* Ti4C2SbP (P-6m2, #187): PET-OMAD-S (machine-learned potential) energy of formation -0.98 eV per atom
* BaLuPd2P2 (P-3m1): HSE06 bulk modulus 94 GPa
* TiP2O6F2 (P-3): r2SCAN+D3(BJ) lowest optical phonon at the zone centre (negative if imaginary) 86.09 cm⁻¹
* Al3BN4 (P-43m, #215): LDA volume 9.1 Å³ per atom
* TeO3 (R-3c), +0.8% biaxial strain in the (10-10) plane: PET-MAD-S 1.6 (machine-learned potential) volume 11.7 Å³ per atom [experimental value: unstrained TeO3 (R-3c): volume 11.35 Å³/atom (diffraction)]
* PtSe2 (R-3m), at 1 GPa: HSE06+D3(BJ) volume 20.7 Å³ per atom [experimental value: PtSe2 (P-3m1) at ambient pressure: volume 20.18 Å³/atom (diffraction)]
* Sr3MgCo2O6 (C2, #5): r2SCAN (remark: not the ground state) energy of formation -2.30 eV per atom
* B2PSb (R3m, #160): r2SCAN50 calculated smallest direct gap 4.398 eV
* W3SnS6Se2 (P3m1, #156): rVV10 (remark: without LO-TO splitting) top optical phonon 392 cm⁻¹
* Ga2AlPSb2 (P3m1), on the lattice of Ga2AlPAs2: PBEsol density of states within about 0.2 eV of the Fermi level 0.066 states/eV per atom
* BaAu2P4 (Fddd, #70), +2% (010) biaxial strain: PET-MAD-S 1.6 (machine-learned potential) volume 23.8 Å³ per atom [experimental value: unstrained BaAu2P4 (Fddd): volume 22.54 Å³/atom (293 K, diffraction)]
* HfSi2S6 (P-31m, #162): r2SCAN+rVV10 energy of formation -1.01 eV per atom
* Mg3ZnSe4 (P-43m, #215): AM05 lowest optical phonon at the zone centre (negative if imaginary) 76.49 cm⁻¹
* Hf3Al2B4 (R32, #155): OFR2 (remark: doubtful: the cell and its end members may not have kept one structure) energy of mixing from HfB2 and HfAl2 in the P6/mmm structure 279.0 meV/atom
* Rb2Cs2Zn4AsP3 (Cm, #8): HSE06 energy of formation -0.48 eV per atom
* V2Co3 (I4/mmm, #139): SevenNet-l3i5 (machine-learned potential) (remark: without LO-TO splitting) top optical phonon 301 cm⁻¹